RbSc<sub>5</sub>Se<sub>8</sub> (C2/m) by DFT (PBEsol) -> V/N 24.9 Å³ per atom
Ga<sub>8</sub>S<sub>8</sub>Te<sub>3</sub>Se (Pmm2) by DFT (PBEsol) -> V/N 25.3 Å³ per atom
S (P3221) by DFT-LDA (remark: doubtful: it relaxed to a cell whose proportions differ from the given one's by over 8%) -> V/N 20.7 Å³ per atom [experimental value: S (Fddd): volume 25.76 Å³/atom (298 K, diffraction)]
Fe2Co3Ge (P-3m1) by PET-OMat-S (machine-learned potential) -> V/N 11.7 Å³ per atom
RbCdInI<sub>5</sub>Br (P1) by r2SCAN meta-GGA -> V/N 44.1 Å³ per atom
CsRb<sub>2</sub>ScF<sub>6</sub> (Fm-3m) by DFT-LDA -> V/N 20.3 Å³ per atom
Cd<sub>3</sub>Hg<sub>3</sub>S<sub>4</sub>Se<sub>2</sub> (P1) by Stillinger-Weber (force field) -> V/N 25.9 Å³ per atom
wurtzite cadmium oxide by CHGNet 0.3.0 (machine-learned potential) -> V/N 17.1 Å³ per atom [experimental value: CdO (Fm-3m): volume 12.95 Å³/atom (diffraction)]